Calculated properties

| compound | space group | system | expt. | method | remark | result |
|---|---|---|---|---|---|---|
| KRbSn2O3 | No. 166 | neutral rubidium monovacancy, 28-atom cell | - | DFT-LDA | - | calculated widest band gap in the vicinity of the Fermi level 1.439 eV; calculated highest occupied to lowest unoccupied eigenvalue gap 0.000 eV |
| ScCdInO4 | No. 160 | - | - | RPBE | - | calculated widest band gap in the vicinity of the Fermi level 1.425 eV; calculated highest occupied to lowest unoccupied eigenvalue gap 1.425 eV |
| Y3Sc2InN6 | No. 10 | neutral yttrium monovacancy (site 1 of 2), 24-atom cell | - | DFT-LDA | - | calculated widest band gap in the vicinity of the Fermi level 0.779 eV; calculated highest occupied to lowest unoccupied eigenvalue gap 0.000 eV |
| Ge3Si | C2/m | Sn substituting for Si, 1 in 12 | - | PBE0@PBE | - | calculated widest band gap in the vicinity of the Fermi level 1.603 eV; calculated highest occupied to lowest unoccupied eigenvalue gap 1.603 eV |
| ordered In0.6Al0.4P0.4As0.6 | No. 8 | sulfur substituting for arsenic (next to 3 Al and 1 In), 11.1% S | - | r²SCAN | - | calculated widest band gap in the vicinity of the Fermi level 1.180 eV; calculated highest occupied to lowest unoccupied eigenvalue gap 0.000 eV |
| ordered Mg0.5Zn0.5S0.25Se0.75 | No. 156 | phosphorus substituting for sulfur, 1 in 4 | - | r²SCAN | doubtful: the moment doesn't fit the electron count, so bands are partly filled on this k-mesh | calculated widest band gap in the vicinity of the Fermi level 2.139 eV; calculated highest occupied to lowest unoccupied eigenvalue gap 0.000 eV |
| GaBP2 | No. 160 | indium substituting for gallium, 1 in 7 | - | PBEsol+D3 | doubtful | calculated widest band gap in the vicinity of the Fermi level 0.353 eV; calculated highest occupied to lowest unoccupied eigenvalue gap 0.353 eV |
| Al2Se3 | No. 146 | neutral aluminum interstitial, 40-atom cell | undoped Al2Se3 (defect wurtzite, P63mc): band gap 3.1 eV (300 K) | PBE+D4 | doubtful | calculated widest band gap in the vicinity of the Fermi level 0.818 eV |
| GeSi3O8 | C2/m | F substituting for O (site 1 of 3), 4.17% F | - | GGA-PBE | - | calculated widest band gap in the vicinity of the Fermi level 2.603 eV; calculated highest occupied to lowest unoccupied eigenvalue gap 0.000 eV |
| ordered InP0.25As0.5Sb0.25 | No. 156 | - | - | B3LYP | - | calculated widest band gap in the vicinity of the Fermi level 0.541 eV; calculated highest occupied to lowest unoccupied eigenvalue gap 0.541 eV |
| anhydrite (CaSO4) | Cmcm | neutral O vacancy (site 1 of 2), 48-atom cell | - | HSEsol | - | calculated widest band gap in the vicinity of the Fermi level 6.984 eV; calculated highest occupied to lowest unoccupied eigenvalue gap 6.984 eV |
| LiPF6 | No. 148 | antimony substituting for phosphorus, 1 in 4 | - | mBJ | - | calculated widest band gap in the vicinity of the Fermi level 7.867 eV; calculated highest occupied to lowest unoccupied eigenvalue gap 7.867 eV |
| Ga3Al2Sb5 | Cm | - | Al0.4Ga0.6Sb (alloy, F-43m): band gap 1.16 eV (300 K, cast ingot, p-type 8.6e17 to 2.8e18 cm-3, optical) | GGA-PBE | - | calculated widest band gap in the vicinity of the Fermi level 0.292 eV; calculated highest occupied to lowest unoccupied eigenvalue gap 0.292 eV |
| Cs2PtI6 | No. 225 | - | optical gap 1.3 eV (powder, UV-vis-NIR with integrating sphere) | HSE | - | calculated widest band gap in the vicinity of the Fermi level 1.599 eV; calculated highest occupied to lowest unoccupied eigenvalue gap 1.341 eV |
| WAsBr | - | isolated sheet, under +2% of biaxial strain in its plane | - | HSE | - | calculated widest band gap in the vicinity of the Fermi level 1.487 eV; calculated highest occupied to lowest unoccupied eigenvalue gap 1.487 eV |
| Rb2WO4 | No. 2 | neutral oxygen monovacancy (site 1 of 3), 28-atom cell | - | r²SCAN | - | calculated widest band gap in the vicinity of the Fermi level 2.930 eV; calculated highest occupied to lowest unoccupied eigenvalue gap 2.930 eV |
| ordered Ga1.5Al0.5O3 | No. 8 | - | Ga1.5Al0.5O3 (alloy, monoclinic beta, C2/m): band gap 5.15 eV (film, XPS energy loss onset) | GGA-PBE | - | calculated widest band gap in the vicinity of the Fermi level 2.418 eV; calculated highest occupied to lowest unoccupied eigenvalue gap 2.418 eV |
| ordered AlP0.8As0.2 | No. 8 | neutral aluminum monovacancy (next to 1 As and 3 P), 30-atom cell | - | r²SCAN | - | calculated widest band gap in the vicinity of the Fermi level 0.886 eV; calculated highest occupied to lowest unoccupied eigenvalue gap 0.211 eV |
| KLuS2 | No. 12 | under -1.5% of biaxial strain in the (10-10) plane | KLuS2 (R-3m): optical gap 4.03 eV (at room temperature, by photoluminescence excitation, on Eu-doped single-crystalline platelets) | rev-vdW-DF2 | - | calculated widest band gap in the vicinity of the Fermi level 2.017 eV; calculated highest occupied to lowest unoccupied eigenvalue gap 2.017 eV |
| Ga5PAs4 | Cm | Se substituting for As (site 1 of 2), 1 in 12 | undoped GaP0.2As0.8 (alloy, F-43m): band gap 1.65 eV (300 K, direct, electroreflectance) | r²SCAN | - | calculated widest band gap in the vicinity of the Fermi level 0.942 eV; calculated highest occupied to lowest unoccupied eigenvalue gap 0.000 eV |
| ordered In1.5Al0.5O3 | No. 146 | - | - | HSE06@PBE | - | calculated widest band gap in the vicinity of the Fermi level 3.526 eV; calculated highest occupied to lowest unoccupied eigenvalue gap 3.526 eV |
| GeBi2Te4 | No. 160 | neutral germanium monovacancy, 28-atom cell | undoped GeBi2Te4 (R-3m): band gap 0.23 eV | PBE0 | doubtful | calculated widest band gap in the vicinity of the Fermi level 0.622 eV |
| BiTeCl | No. 186 | neutral tellurium monovacancy, under +1.6% of biaxial strain in the (0001) plane (on the ordered crystal's own axes), 24-atom cell | undoped BiTeCl (polar hexagonal layered, P63mc): band gap 0.7 eV (optical spectroscopy) | PBE+D3(BJ) | doubtful | calculated widest band gap in the vicinity of the Fermi level 0.706 eV |
| Si6C5Ge | No. 157 | neutral silicon monovacancy (site 3 of 3), 36-atom cell | - | r²SCAN | - | calculated widest band gap in the vicinity of the Fermi level 0.920 eV; calculated highest occupied to lowest unoccupied eigenvalue gap 0.054 eV |